First-principles data

We ran DFT (r2SCAN) on the (100) surface of Cu2InAlSe4 in I-42m (11.3 Å film) and found that its E_vac − E_CBM is 4.22 eV. When the (001) tetragonal Pb1 Se2 Sn1 surface in P4/nmm, tetragonal (12.1 Å film) is calculated with DFT (r2SCAN), the E_vac − E_CBM is 3.17 eV. When the (100) orthorhombic Al1 Ga2 Sb3 surface in Cmc21, orthorhombic (13.0 Å film) is calculated with DFT (r2SCAN), the E_vac − E_CBM is 3.79 eV. We ran DFT (r2SCAN) on the (11-20) trigonal Li2 Se2 Sr1 surface in P-3m1, trigonal (6.4 Å film) and found that its E_vac − E_CBM is 2.02 eV. We ran DFT-PBEsol on a free-standing 2D crystal of Mo4 S5 Se2 Te1 (remark: doubtful) and found that its E_vac − E_CBM is 3.69 eV. We ran DFT-PBEsol on the (100) orthorhombic ordered In0.6Al0.4Sb surface in Imm2, orthorhombic (9.0 Å film) and found that its E_vac − E_CBM is 4.01 eV. When a (100)-oriented film of Cs1 H1 Se1 (about 10 Å thick (on the ordered crystal's own axes), with Rb for the outermost Cs) is calculated with hybrid DFT (HSE06), the E_vac − E_CBM is 1.36 eV. When the (010) monoclinic Cd2 Se1 Te2 Zn1 surface in Cm, monoclinic (4.4 Å film) is calculated with DFT-PBEsol, the E_vac − E_CBM is 3.41 eV. When a sheet of β-InSe in P63/mmc (2 layers) is calculated with r²SCAN+D3(BJ), the E_vac − E_CBM is 4.41 eV. In experiments on InSe (layered, R3m), the electron affinity is 4.45 eV (few layers). When the (10-10) trigonal palladium trifluoride surface in P321, trigonal (6.3 Å film) is calculated with DFT (r2SCAN), the E_vac − E_CBM is 8.03 eV. We ran optB88-vdW on a free-standing 2D crystal of trigonal Br7 Nb3 S1 in P3m1, trigonal (1 layer) (remark: doubtful) and found that its E_vac − E_CBM is 5.27 eV. When the (010) surface of Ag2Te2S in C2/m (4.2 Å film) is calculated with DFT-PBEsol, the E_vac − E_CBM is 5.27 eV.